When pyrochlore Gd2Zr2O7 is calculated with DFT-r2SCAN, the net moment is 0.00 μB per atom.
When Li2TiWO6 in R3, #146 (non-spin-polarized) is calculated with r2SCAN+U, the density is 5.68 g/cm³.
When BaO (Fm-3m) is measured, the smallest direct gap is 3.98 eV (NaCl type, single crystal, 2 K, direct gap at X point). When rock salt BaO in Fm-3m, #225 is calculated with DFT-HSE06, the theoretical least direct gap is 3.32 eV.
We ran r2SCAN+U on Ti4O7 in P1 and found that its largest atomic moment is 0.62 μB, its magnetisation is 0.00 T and its lead of parallel spins over the best other order is -2 meV per magnetic atom.
When Ti3NbIn2C2 in P3m1 is calculated with DFT-r2SCAN, the density is 6.71 g/cm³, the energy above competing phases is 0 meV/atom, the cohesive energy is 5.80 eV/atom and the states at Fermi level is 0.29 per eV per atom.
We ran DFT-r2SCAN on Ni8GeSi2 in Immm, #71 and found that its net moment is 0.00 μB per atom.
When NaInO2 (R-3m) is measured, the band gap is 3.85 eV (powder, diffuse reflectance). We ran DFT-HSE06 on NaInO2 in R-3m, #166 and found that its theoretical band gap is 3.60 eV.
We ran DFT-PBEsol on Ta4AlC3 MAX phase and found that its energy of formation is -0.65 eV per atom.
We ran DFT-r2SCAN on the (110) surface of Fe3Al2Si4 in Cmcm (no spin) and found that its surface energy is 1.93 J/m².
We ran DFT-r2SCAN on the (111) surface of L12 FeNi3 in Pm-3m and found that its surface energy is 2.26 J/m².
We ran DFT-r2SCAN on ScIrO4(110) in P2/c, #13 and found that its surface energy is 1.21 J/m².
When the (311) surface of Ti4Cu2O in Fd-3m is calculated with DFT-r2SCAN, the surface energy is 2.20 J/m².
We ran DFT-r2SCAN on the (112) surface of La2Ni2Ge in Immm (no spin) and found that its surface energy is 0.97 J/m².
We ran r2SCAN+U+rVV10 on CrTiBr6 in P-31c and found that its largest atomic moment is 2.91 μB, its magnetisation is 0.00 T and its lead of parallel spins over the best other order is -1 meV per magnetic atom.
We ran r2SCAN+rVV10 on Na2CaI4(010) in Cmmm, #65 and found that its surface energy is 0.23 J/m².
When the (10-10) surface of Ba4Ta2O9 in P63/m is calculated with DFT-r2SCAN, the surface energy is 0.86 J/m².